- rhombohedral Pt2Ni3 (space group No. 166): GGA-PBEsol volume 12.6 Å³ per atom
- TiPtCoAl (space group F-43m): HSE (remark: not the ground state) volume 14.0 Å³ per atom
- rhombohedral Ga5P3Sb2 (space group No. 160), +2% (11-20) biaxial strain: r²SCAN volume 24.2 Å³ per atom
- tetragonal magnesium acetylide (MgC2) (space group No. 136), +0.5% (001) biaxial strain: PET-OMat-S (machine-learned potential) volume 13.0 Å³ per atom
- InGa4AlNP5 (space group Cm): r²SCAN volume 19.4 Å³ per atom
- trigonal NiPTe (space group No. 156): LDA volume 17.4 Å³ per atom
- monoclinic TeBr3 (space group No. 8): SCAN+rVV10 volume 33.7 Å³ per atom
- orthorhombic YCuSnSe3 (space group No. 40): BEEF-vdW volume 25.4 Å³ per atom
- gamma-Ba4Ta2O9 (space group No. 176): SevenNet-l3i5 (machine-learned potential) volume 18.3 Å³ per atom [expt.: volume = 17.83 Å³/atom (diffraction)]
- orthorhombic CsKZnSiTe4 (space group No. 23): GGA-PBEsol volume 33.1 Å³ per atom
- monoclinic Y3As2Se (space group No. 12): HSE12s volume 24.2 Å³ per atom
- PtCu3 (space group Pm-3m): r²SCAN volume 12.5 Å³ per atom